- GeSi4 [R3m, no. 160], uniaxially strained by +2% along [0001]: Tersoff (force field) atomic volume 20.8 Å^3/atom
- GeZrO4 [P-4m2, no. 115]: BLYP atomic volume 11.6 Å^3/atom; vs lab value: GeZrO4 (I41/a): volume = 10.41 Å³/atom (diffraction)
- FeTi2P2Cl2 [Cm, no. 8]: DFT (PBEsol) (remark: doubtful) atomic volume 17.0 Å^3/atom
- SiO2 [I-4m2, no. 119]: DFT (PBEsol) atomic volume 21.2 Å^3/atom; vs lab value: SiO2 (P3121): volume = 12.58 Å³/atom (diffraction)